Within PBE, lonsdaleite (C) in P63/mmc is found to have a volume of 5.7 Å³/atom. Experiment gives it a volume of 5.56 Å³/atom (diffraction).
Within BKS (force field), stishovite (SiO2) in P4_2/mnm, no. 136 is found to have a volume of 7.6 Å³/atom. In experiments on it, the volume is 7.75 Å³/atom (diffraction).
AlBPSb in P3m1 (+2.4% uniaxial strain along [0001]) was studied in PBEsol, where its volume equals 19.6 Å³/atom.
zinc-blende InN was studied in LAK, where its volume equals 16.3 Å³/atom. When InN (P63mc) is measured, the volume is 15.39 Å³/atom (diffraction).
Within PBEsol, Ba2CaN2 in I4/mmm, no. 139 is found to have a volume of 25.0 Å³/atom.
Within PBEsol, rock-salt LaP in Fm-3m (at 6 GPa) is found to have a volume of 24.9 Å³/atom. Experiment gives LaP (Fm-3m) at ambient pressure a volume of 27.34 Å³/atom (diffraction).
PtS in P4_2/mmc, no. 131 was studied in PBEsol, where its volume equals 18.3 Å³/atom. As measured, it has a volume of 18.36 Å³/atom (diffraction).
V in Im-3m was studied in PBE, where its volume equals 13.5 Å³/atom. When V (Im-3m) is measured, the volume is 13.78 Å³/atom (diffraction).
Within r²SCAN, face-centered cubic Pt is found to have a volume of 15.4 Å³/atom. Experimentally, it has a volume of 15.09 Å³/atom (diffraction).
Within PET-OMAD-S (machine-learned potential), ordered Zn0.25Cd0.75Te in P-43m, no. 215 is found to have a volume of 32.6 Å³/atom.
Ga3BP4 in P-43m, no. 215 was studied in r2SCAN+D3(BJ), where its volume equals 17.9 Å³/atom.
hcp Re was studied in LDA, where its volume equals 14.3 Å³/atom. Measurements on it find a volume of 14.71 Å³/atom (diffraction).
Au2AgSn in P-6m2, no. 187 was studied in PBEsol, where its volume equals 21.1 Å³/atom.
Within LDA, half-Heusler ScAuSn in F-43m, no. 216 is found to have a volume of 21.4 Å³/atom. Experimentally, it has a volume of 22.04 Å³/atom (diffraction).
SrH2 in Fm-3m, no. 225 was studied in r²SCAN, where its volume equals 16.8 Å³/atom. In the lab, SrH2 (Pnma) shows a volume of 14.93 Å³/atom (293 K, diffraction).
Within PBEsol, full-Heusler LiPd2Si is found to have a volume of 12.7 Å³/atom.
AgAlS2 in P3m1, no. 156 (-0.75% uniaxial strain along [0001]) was studied in MACE-MPA-0 (machine-learned potential), where its volume equals 18.8 Å³/atom. Measurements on unstrained AgAlS2 (P3m1) find a volume of 18.14 Å³/atom (diffraction).
TaVCN in P-6m2 was studied in WC, where its volume equals 11.5 Å³/atom.
Within r²SCAN, Nb2CIn MAX phase is found to have a volume of 15.8 Å³/atom.
ordered ZnSe0.25Te0.75 in P-4m2, no. 115 was studied in PBEsol, where its volume equals 26.5 Å³/atom.
Within r2SCAN+D3(BJ), B2 CsBr (at 2 GPa) is found to have a volume of 35.9 Å³/atom.
Within PBEsol, Cu in Fm-3m, no. 225 is found to have a volume of 11.4 Å³/atom. Measurements on Cu (Fm-3m) find a volume of 11.58 Å³/atom (diffraction).
LiI in Fm-3m, no. 225 (-1.5% biaxial strain in the (001) plane) was studied in PBE+D3, where its volume equals 25.9 Å³/atom. In experiments on unstrained LiI (Fm-3m), the volume is 27.00 Å³/atom (diffraction).
Within PBE, Pt7Cu in Fm-3m is found to have a volume of 15.2 Å³/atom. Measurements on it find a volume of 14.77 Å³/atom (diffraction).